Calculated properties

[OFR2] GaHf₅N₄ (space group #87), pressurized to 6 GPa: volume = 12.5 Å³/atom
[r²SCAN] InGaAl2SbAs3 (space group Cm): volume = 20.9 Å³/atom
[r²SCAN] KHIBr (space group #186): volume = 41.2 Å³/atom
[SevenNet-l3i5 (machine-learned potential)] AlMo₂ (space group #194): volume = 15.4 Å³/atom
[PBEsol] 3R β-CuCNS (space group #160), uniaxially strained by +1% along [11-20]: volume = 16.7 Å³/atom; vs lab value: unstrained CuCNS (Pbca): volume 16.53 Å³/atom (diffraction)
[GFN1-xTB (tight binding)] Ge₃Si₆C (space group #8), uniaxially strained by +1.5% along [001]: volume = 20.6 Å³/atom
[MACE-MPA-0 (machine-learned potential)] ordered Sc₀.₅In₀.₂₅Al₀.₂₅N (space group #99): volume = 11.3 Å³/atom
[r²SCAN] Ga₂Te₂Se (space group #109): volume = 34.9 Å³/atom
[EAM (force field)] TaPt5 (space group C2/m): volume = 15.5 Å³/atom
[PBEsol] Nb₂SrBa₃O₉ (space group #164): volume = 15.5 Å³/atom; vs lab value: Nb2SrBa3O9 (P63/mmc): volume 16.33 Å³/atom (diffraction)
[PBEsol] La2NiZn (space group Amm2), +1.5% biaxial strain in the (001) plane: volume = 24.3 Å³/atom
[LDA] RuIr (space group #51): volume = 13.4 Å³/atom
[HISS] RuLaBa₂O₆ (space group #148), -0.75% (0001) biaxial strain (remark: not the ground state): volume = 15.3 Å³/atom; vs lab value: unstrained RuLaBa2O6 (P-1): volume 15.59 Å³/atom (diffraction)
[r²SCAN+rVV10] IrSeF (space group #160): volume = 17.1 Å³/atom
[PET-OMat-S+D3(BJ) (machine-learned potential)] Al3B2As5 (space group Imm2): volume = 18.8 Å³/atom
[CHGNet 0.3.0+D3(BJ) (machine-learned potential)] SrAl4O7 (space group C2/c), +1% biaxial strain in the (001) plane: volume = 13.4 Å³/atom; vs lab value: unstrained SrAl4O7 (C2/c): volume 13.03 Å³/atom (diffraction)
[r²SCAN] RhIrMoV (space group #47): volume = 14.1 Å³/atom
[r²SCAN] FeN₄ (space group #2): volume = 7.4 Å³/atom
[LDA] anti-CdI2-type Ti₂O, uniaxially strained by -2% along [1-100]: volume = 11.5 Å³/atom
[GFN1-xTB (tight binding)] Al₈NP₇ (space group #115), pressurized to 6 GPa: volume = 18.9 Å³/atom
[PET-OMat-S (machine-learned potential)] ordered Mg₀.₅Zn₀.₅O (space group #115), +2% (001) biaxial strain: volume = 12.5 Å³/atom
[LDA] Ga3P2As (space group I-4m2): volume = 20.8 Å³/atom
[PET-MAD-S 1.6 (machine-learned potential)] WZ InAs, uniaxially strained by -1% along [11-20]: volume = 28.3 Å³/atom; vs lab value: unstrained InAs (F-43m): volume 27.79 Å³/atom (diffraction)
[HISS] Ti₂Hf₂O (space group #164): volume = 16.3 Å³/atom
[r²SCAN] SnNiF₆ (space group #148), pressurized to 2.5 GPa: volume = 12.0 Å³/atom; vs lab value: SnNiF6 (R-3) at ambient pressure: volume 13.18 Å³/atom (diffraction)
[PBEsol] Cr₃VB₂ (space group #42), uniaxially strained by +1.6% along [001]: volume = 9.5 Å³/atom
[mBEEF] Sr2CdTeO6 (space group Fm-3m): volume = 14.1 Å³/atom
[PBEsol] RbPbTlBr6 (space group P312): volume = 39.5 Å³/atom
[r²SCAN] NbB₃ (space group #166): volume = 9.9 Å³/atom
[r²SCAN] CaS3 (space group Aea2), -0.75% biaxial strain in the (001) plane: volume = 22.2 Å³/atom
[PBEsol] ordered InP₀.₂Sb₀.₈ (space group #160), +1.5% (0001) biaxial strain: volume = 33.4 Å³/atom
[r²SCAN] Nb4GaC2P (space group P-6m2): volume = 14.1 Å³/atom